crystal	symmetry	system	theory	remark	result	experiment
S7SeV4	#160	-	DFT (PBE)	doubtful	spin polarisation near the Fermi level 24.81 %	-
Mg3O6SnZn2	#8	-	MACE-MPA-0 (machine-learned potential)	-	energy of formation -2.05 eV per atom	-
C8Rb	#191	-	DFT-LDA	-	volume 12.9 Å³ per atom	-
L21 AlCo2V	-	-	DFT (PBEsol)	-	density of states within about 0.2 eV of the Fermi level 0.545 states/eV per atom; mean Fermi velocity 2.322 10⁵ m/s; spin polarisation near the Fermi level 79.31 %; shear modulus (Hill average) 109.1 GPa; Young's modulus (Hill average) 280.1 GPa; elastic constant C11 318.3 GPa	-
CuO	P42/mmc	-	DFT-LDA	-	density of states within about 0.2 eV of the Fermi level 0.559 states/eV per atom; mean Fermi velocity 2.982 10⁵ m/s	-
MoSi2-type AlAu2	-	-	DFT (r2SCAN)	-	volume 16.4 Å³ per atom	-
Ta2TiVC4	C2/m	-2% uniaxial strain along [010]	DFT (PBE)	-	density of states within about 0.2 eV of the Fermi level 0.395 states/eV per atom	-
WMo3Te8	Imm2	-	optB88-vdW	-	energy of formation -0.14 eV per atom	-
Mo3SeTe7W	#156	+0.75% (0001) biaxial strain	r²SCAN+rVV10	-	mean electron mass 0.47 electron masses	-
Bi2S3	R-3m	-2% uniaxial strain along [11-20]	PBEsol+D3(BJ)	-	energy relative to the unstrained cell 2.266 meV/atom; uniaxial stress, positive in tension -1.507 GPa	-
Al2PAs	R3m	-1.2% biaxial strain in the (11-20) plane	DFT (r2SCAN)	-	energy relative to the unstrained cell 3.477 meV/atom; mean in-plane stress, positive in tension -2.136 GPa	-
CdMg2O4Zn	#6	+3.38% [010]/[001] shear strain	HSE06@PBE	-	theoretical band gap 2.96 eV	-
CdV2O5	Pmmn	-	DFT (r2SCAN)	-	largest spin moment on one atom 1.010 μB	-
Hf2O6SnSr	#123	-	LAK	doubtful: it includes the strain energy of another functional's geometry	energy of formation -3.21 eV per atom	-
A15 Nb3Pt	Pm-3n	+1% biaxial strain in the (001) plane	PET-OMat-S (machine-learned potential)	-	volume 17.8 Å³ per atom	unstrained Nb3Pt (Pm-3n): volume = 17.16 Å³/atom (diffraction)
Al5As4P	#160	+2% (0001) biaxial strain	PET-OMAD-S (machine-learned potential)	-	volume 23.0 Å³ per atom	-
Cr2SnV	#40	-	MACE-MPA-0 (machine-learned potential)	-	volume 14.8 Å³ per atom	-
Li2O	#225	-	rigid-ion Morse (force field)	-	lowest optical phonon at the zone centre (negative if imaginary) 487.4 cm⁻¹	-
Co8GeSi3	#6	-	DFT (PBEsol)	doubtful: the average over energy may be far from the value at the Fermi level itself, and can even change the other way	density of states within about 0.4 eV of the Fermi level 1.000 states/eV per atom	-
Nb2O5	#59	under uniaxial strain of -2% in the [001] direction	DFT (PBEsol)	-	theoretical smallest direct gap 2.633 eV	unstrained Nb2O5 (orthorhombic, Pbam): band gap = 3.5 eV
In3N2Sb	#119	-	MACE-MPA-0 (machine-learned potential)	-	energy of formation 0.17 eV per atom	-
MgZnO2	Pmmn	-	DFT (PBEsol)	doubtful: it includes the strain energy of another functional's geometry	energy of formation -2.06 eV per atom	-
NbZrCN	P4/mmm	-0.5% uniaxial strain along [100]	MACE-MPA-0 (machine-learned potential)	-	volume 11.7 Å³ per atom	-
PbGe	F-43m	-	MACE-MPA-0 (machine-learned potential)	-	shear modulus (Hill average) 10.88 GPa; Young's modulus (Hill average) 29.10 GPa; elastic constant C11 39.24 GPa; elastic constant C12 25.04 GPa; elastic constant C44 14.48 GPa	-